DFT results

crystal; symmetry; case; theory; remark; result; experiment
YURh4B4C2; Cmmm; -; PBEsol+SOC; -; net moment 0.09 μB/atom; -
Ti4NiAg; P4/mmm; -; GGA-PBEsol; -; computed band gap 0.00 eV; -
Cr3Si-type Nb3Pt; -; -; SOGGA; -; density of states within about 0.4 eV of the Fermi level 1.105 states/eV per atom; -
Cu2SiO3(110) slab; Cmc2_1; film 14.0 angstroms in thickness; HSE06; -; surface energy 0.52 J/m2; -
MoVSe2Te2; Pm; two-dimensional crystal, 1 ML; v2-sregTM; -; "density of states within about 0.2 eV of the Fermi level 0.516 states/eV per atom; spin polarisation near the Fermi level -24.14 %; largest spin moment on one atom 0.789 μB"; -
Sr4Zr4O11; P1; tantalum on the zirconium site (TaZr) (site 4 of 4), on 1 of 8 sublattice sites; GGA-PBEsol; -; substitution energy 2.26 eV; -
NiAs-type NbS; -; -; r²SCAN; -; volume 15.6 Å³/atom; volume = 15.42 Å³/atom (diffraction)
LiCl(110) slab; F-43m; film 3.8 angstroms in thickness; GGA-PBEsol; -; computed smallest direct gap 6.072 eV; bulk LiCl (Fm-3m): band gap = 9.4 eV
τ-Co20Al3B6; -; oxygen on the boron site (OB), on 1 of 6 sublattice sites; HSE06; doubtful: it includes the strain energy of another functional's geometry; substitution energy -1.05 eV; -
UMn4P2; P4_2/mnm; neutral uranium vacancy defect (VU), supercell size: 28 atoms, reference: pure elements; PET-OMat-S (machine-learned potential); -; defect formation energy 3.36 eV; -
SrCaSi; F-43m; -; r²SCAN; -; hole mass (harmonic mean over directions) 0.639 m_e; -
Zr2CuZn6; P-3m1; -; PET-OMAD-S (machine-learned potential); -; energy of formation -0.24 eV/atom; -